{"compound": "SiGe", "space_group": "R3m", "method": "PBEsol", "ΔE_f [eV/atom]": 0.02}
{"compound": "NbZrC2", "space_group": "P4/mmm", "method": "rev-vdW-DF2", "lowest ω_opt(Γ) (< 0 if imaginary) [cm⁻¹]": 216.2}
{"compound": "niobium nitride", "space_group": "Fm-3m", "method": "PBEsol", "average electron speed at the Fermi level [10⁵ m/s]": 8.960}
{"compound": "NiTi2S2Se2", "space_group": "Cm", "system": "-2% uniaxial strain along [100]", "method": "PBEsol", "d_max from S to its first coordination shell [Å]": 2.486, "average strain perpendicular to the loading direction [%]": 0.539}
{"compound": "VRuSi", "space_group": "P31m", "system": "on the lattice of WRuSi", "method": "LDA", "remark": "doubtful: the average over energy may be far from the value at the Fermi level itself, and can even change the other way", "density of states within about 0.2 eV of the Fermi energy [states/eV per atom]": 1.083}
{"compound": "Ba2ZrSnO6", "space_group": "Fm-3m", "system": "+1.2% shear strain between [001] and [110]", "observed": "unstrained BaZr0.5Sn0.5O3 (alloy, Pm-3m): band gap = 4.2 eV (UV-vis diffuse reflectance at room temperature)", "method": "rev-vdW-DF2", "computed smallest valence-to-conduction band gap at the same k-point [eV]": 4.166}
{"compound": "CoNi3Al4", "space_group": "P4/mmm", "system": "-1.5% biaxial strain in the (001) plane", "method": "PBEsol", "atomic volume [Å^3/atom]": 11.5}
{"compound": "CuAl2-type AuPb2", "method": "LDA", "density of states within about 0.2 eV of the Fermi energy [states/eV per atom]": 0.385}